When Ga4Al (P4/mmm, #123) is calculated with r2SCAN (remark: metallic, and in good metals electrons carry most of the heat), the Pugh's ratio B/G is 7.78, the longitudinal elastic wave velocity (vl) is 3.64 km s⁻¹, the transverse sound velocity is 1.21 km s⁻¹, the average sound velocity is 1.37 km s⁻¹, the Debye temperature TD is 153 K and the theoretical minimum κL is 0.47 W m⁻¹ K⁻¹.
When Be2Si2AsP3 (C2, #5) is calculated with r2SCAN, the Pugh's ratio B/G is 1.31, the longitudinal elastic wave velocity (vl) is 8.14 km s⁻¹, the transverse sound velocity is 5.01 km s⁻¹, the average sound velocity is 5.53 km s⁻¹, the Debye temperature TD is 637 K and the theoretical minimum κL is 1.5 W m⁻¹ K⁻¹.
We ran r2SCAN on NbVSi2As2 (P4mm, #99) (remark: metallic, and in good metals electrons carry most of the heat) and found that its Pugh's ratio B/G is 1.42, its longitudinal elastic wave velocity (vl) is 6.95 km s⁻¹, its transverse sound velocity is 4.19 km s⁻¹, its average sound velocity is 4.63 km s⁻¹, its Debye temperature TD is 556 K and its theoretical minimum κL is 1.4 W m⁻¹ K⁻¹.
When Y2Ni2Pt (Immm, #71) is calculated with r2SCAN (remark: metallic, and in good metals electrons carry most of the heat), the Pugh's ratio B/G is 4.72, the longitudinal elastic wave velocity (vl) is 4.16 km s⁻¹, the transverse sound velocity is 1.69 km s⁻¹, the average sound velocity is 1.92 km s⁻¹, the Debye temperature TD is 217 K and the theoretical minimum κL is 0.61 W m⁻¹ K⁻¹.
We ran r2SCAN on Ca3AlN3 (Cmce, #64) and found that its Pugh's ratio B/G is 2.65, its longitudinal elastic wave velocity (vl) is 7.17 km s⁻¹, its transverse sound velocity is 3.59 km s⁻¹, its average sound velocity is 4.03 km s⁻¹, its Debye temperature TD is 495 K and its theoretical minimum κL is 1.4 W m⁻¹ K⁻¹.
We ran r2SCAN on Co4ZnGa11 (P2/m) (remark: metallic, and in good metals electrons carry most of the heat) and found that its Pugh's ratio B/G is 1.71, its longitudinal elastic wave velocity (vl) is 5.29 km s⁻¹, its transverse sound velocity is 3.03 km s⁻¹, its average sound velocity is 3.37 km s⁻¹, its Debye temperature TD is 405 K and its theoretical minimum κL is 1.0 W m⁻¹ K⁻¹.
When TaZn12 (I4/mmm) is calculated with r2SCAN (remark: metallic, and in good metals electrons carry most of the heat), the Pugh's ratio B/G is 1.83, the longitudinal elastic wave velocity (vl) is 4.78 km s⁻¹, the transverse sound velocity is 2.69 km s⁻¹, the average sound velocity is 2.99 km s⁻¹, the Debye temperature TD is 368 K and the theoretical minimum κL is 0.97 W m⁻¹ K⁻¹.
We ran r2SCAN+rVV10 on FeCH3PO3·H2O (P2_1, #4) and found that its Pugh's ratio B/G is 2.33, its longitudinal elastic wave velocity (vl) is 3.92 km s⁻¹, its transverse sound velocity is 2.05 km s⁻¹, its average sound velocity is 2.29 km s⁻¹, its Debye temperature TD is 321 K and its theoretical minimum κL is 0.99 W m⁻¹ K⁻¹.
We ran r2SCAN+rVV10 on Cu2Te (C2/m, #12) (remark: metallic, and in good metals electrons carry most of the heat) and found that its Pugh's ratio B/G is 1.88, its longitudinal elastic wave velocity (vl) is 3.03 km s⁻¹, its transverse sound velocity is 1.69 km s⁻¹, its average sound velocity is 1.88 km s⁻¹, its Debye temperature TD is 211 K and its theoretical minimum κL is 0.51 W m⁻¹ K⁻¹. Experiment gives Cu2Te (hexagonal, P6/mmm) a Debye temperature of 220 K.
We ran r2SCAN on IrSn4 (Ccce, #68) (remark: metallic, and in good metals electrons carry most of the heat) and found that its Pugh's ratio B/G is 2.03, its longitudinal elastic wave velocity (vl) is 3.80 km s⁻¹, its transverse sound velocity is 2.07 km s⁻¹, its average sound velocity is 2.31 km s⁻¹, its Debye temperature TD is 241 K and its theoretical minimum κL is 0.54 W m⁻¹ K⁻¹. In the lab, IrSn4 (P3121) shows a Debye temperature of 255 K (single crystal, calorimetric, low-temperature specific heat).
When Zn(H2PO2)2 (Pmma, #51) is calculated with r2SCAN+rVV10, the Pugh's ratio B/G is 2.52, the longitudinal elastic wave velocity (vl) is 4.40 km s⁻¹, the transverse sound velocity is 2.24 km s⁻¹, the average sound velocity is 2.51 km s⁻¹, the Debye temperature TD is 334 K and the theoretical minimum κL is 0.99 W m⁻¹ K⁻¹.
When Sc3SnS6 (R-3, #148) is calculated with r2SCAN, the Pugh's ratio B/G is 2.43, the longitudinal elastic wave velocity (vl) is 5.81 km s⁻¹, the transverse sound velocity is 2.99 km s⁻¹, the average sound velocity is 3.35 km s⁻¹, the Debye temperature TD is 354 K and the theoretical minimum κL is 0.83 W m⁻¹ K⁻¹.
When MnVF5·2H2O (Imma, #74) is calculated with r2SCAN+U, the Pugh's ratio B/G is 2.04, the longitudinal elastic wave velocity (vl) is 5.73 km s⁻¹, the transverse sound velocity is 3.12 km s⁻¹, the average sound velocity is 3.48 km s⁻¹, the Debye temperature TD is 472 K and the theoretical minimum κL is 1.4 W m⁻¹ K⁻¹.
When CaRh4Ge2 (P4_2/mnm, #136) is calculated with r2SCAN (remark: metallic, and in good metals electrons carry most of the heat), the Pugh's ratio B/G is 2.72, the longitudinal elastic wave velocity (vl) is 5.32 km s⁻¹, the transverse sound velocity is 2.65 km s⁻¹, the average sound velocity is 2.97 km s⁻¹, the Debye temperature TD is 349 K and the theoretical minimum κL is 0.92 W m⁻¹ K⁻¹.
When ScIr7 (Fm-3m, #225) is calculated with r2SCAN (remark: metallic, and in good metals electrons carry most of the heat), the Pugh's ratio B/G is 1.61, the longitudinal elastic wave velocity (vl) is 5.45 km s⁻¹, the transverse sound velocity is 3.18 km s⁻¹, the average sound velocity is 3.53 km s⁻¹, the Debye temperature TD is 430 K and the theoretical minimum κL is 1.1 W m⁻¹ K⁻¹.
We ran r2SCAN+rVV10 on BaMnSe2 (P21/c) and found that its Pugh's ratio B/G is 2.12, its longitudinal elastic wave velocity (vl) is 3.66 km s⁻¹, its transverse sound velocity is 1.97 km s⁻¹, its average sound velocity is 2.20 km s⁻¹, its Debye temperature TD is 214 K and its theoretical minimum κL is 0.45 W m⁻¹ K⁻¹.